Computed values

When SrYAgTe3 (Cmcm) is calculated with PBEsol (remark: doubtful), the total (electronic + ionic) dielectric constant is 19.1.

When ordered Ba$_{0.5}$Sr$_{0.5}$ScTe$_{3}$ (Cm) is calculated with r²SCAN, the total (electronic + ionic) dielectric constant is 16.0.

When SiS2 (P3221) (at 4.5 GPa) is calculated with r²SCAN, the total (electronic + ionic) dielectric constant is 8.6.

We ran r²SCAN on LiC2HO2 (P-1) (+3% uniaxial strain along [100], other dimensions held) and found that its total (electronic + ionic) dielectric constant is 4.4.

We ran AM05 on BeO$_{2}$ (beryllium peroxide) (Pa$\bar{3}$) (+2% biaxial strain in the (001) plane) and found that its total (electronic + ionic) dielectric constant is 15.7.

When Rb$_{2}$PN$_{5}$ (Fmmm) is calculated with r²SCAN, the total (electronic + ionic) dielectric constant is 6.1.

When Lu$_{2}$Al$_{2}$GaN$_{5}$ (R$\bar{3}$m) (-1.2% uniaxial strain along [1-100]) is calculated with r²SCAN, the total (electronic + ionic) dielectric constant is 38.2.

We ran r²SCAN on CuBS2 (I-42d) (-0.5% uniaxial strain along [110]) and found that its total (electronic + ionic) dielectric constant is 9.1.

When ordered Cs$_{0.5}$Rb$_{0.5}$AlS$_{2}$ (C2) (-3% uniaxial strain along [010]) is calculated with PBEsol, the total (electronic + ionic) dielectric constant is 8.4.

When FrRbKH3 (C2/m) is calculated with r²SCAN, the total (electronic + ionic) dielectric constant is 9.0.

We ran PBEsol on NaGaH$_{4}$ (sodium tetrahydridogallate) (Cmcm) and found that its total (electronic + ionic) dielectric constant is 7.1.

When ordered AlP$_{0.2}$As$_{0.2}$Sb$_{0.6}$ (Imm2) (at 3 GPa) is calculated with PBEsol (remark: doubtful), the total (electronic + ionic) dielectric constant is 12.4.

When SrAg2SiS4 (I222) (on the lattice of BaAg2SiS4) is calculated with r²SCAN, the total (electronic + ionic) dielectric constant is 16.1.

When YBiO$_{4}$ (I4$_{1}$/amd) is calculated with PBEsol (remark: doubtful), the total (electronic + ionic) dielectric constant is 17.5.

When SrBi$_{2}$O$_{6}$ (P$\bar{3}$1m) (at 9 GPa) is calculated with PBEsol, the total (electronic + ionic) dielectric constant is 11.8.

We ran PBEsol on ordered Cs$_{0.5}$Na$_{0.5}$MgP (P4mm) (remark: doubtful) and found that its total (electronic + ionic) dielectric constant is 13.1.

When ZnIn$_{2}$Se$_{4}$ (zinc indium selenide) (P$\bar{4}$2m) is calculated with r²SCAN+D4, the total (electronic + ionic) dielectric constant is 10.5.

We ran PBEsol on ordered AlP$_{0.8}$Sb$_{0.2}$ (Cm) (remark: doubtful) and found that its total (electronic + ionic) dielectric constant is 11.4.

We ran r²SCAN on MgZnGeS4 (I-4) (-2.4% uniaxial strain along [110]) and found that its total (electronic + ionic) dielectric constant is 7.9.

We ran PBEsol on PbSbO2Br (Cmcm) and found that its total (electronic + ionic) dielectric constant is 26.3.

We ran PBEsol on Li2H4O2BrI (Pmm2) (+1% uniaxial strain along [001]) (remark: doubtful: two programs disagree under PBEsol) and found that its total (electronic + ionic) dielectric constant is 11.3.

We ran r²SCAN on chalcopyrite silver aluminum ditelluride (+0.8% uniaxial strain along [110]) and found that its total (electronic + ionic) dielectric constant is 9.5.

When Sr5TeS3Se (Cm) is calculated with r²SCAN, the total (electronic + ionic) dielectric constant is 11.2.

We ran PBEsol on K$_{2}$HgSiSe$_{4}$ (I$\bar{4}$2m) and found that its total (electronic + ionic) dielectric constant is 11.0.

When GaB2P3 (Imm2) is calculated with PBEsol (remark: doubtful), the total (electronic + ionic) dielectric constant is 11.2.

We ran r²SCAN on Y4TeSe3F4 (Cm) and found that its total (electronic + ionic) dielectric constant is 16.2.

We ran PBEsol on rock salt burnt lime and found that its total (electronic + ionic) dielectric constant is 15.4. In the lab, it shows a static permittivity of 11.1 (infrared dielectric response).

We ran r²SCAN+D3(BJ) on BeCdO2 (Pmn21) and found that its total (electronic + ionic) dielectric constant is 12.1.

We ran PBEsol on Rb2Na2MgZn3P4 (Fmm2) (remark: doubtful) and found that its total (electronic + ionic) dielectric constant is 15.3.

When RbCdClBr$_{2}$ (P2$_{1}$/m) (+1.5% biaxial strain in the (001) plane, other dimensions held) is calculated with r²SCAN, the total (electronic + ionic) dielectric constant is 8.7.

We ran PBEsol on PbF$_{4}$ (lead(IV) fluoride) (I4$_{1}$/amd) and found that its total (electronic + ionic) dielectric constant is 9.8.

We ran PBEsol on Cs$_{2}$TiF$_{6}$ (cesium hexafluorotitanate(IV)) (P$\bar{3}$m1) (on the lattice of Cs2HfF6) (remark: doubtful: two programs disagree under PBEsol) and found that its total (electronic + ionic) dielectric constant is 11.5.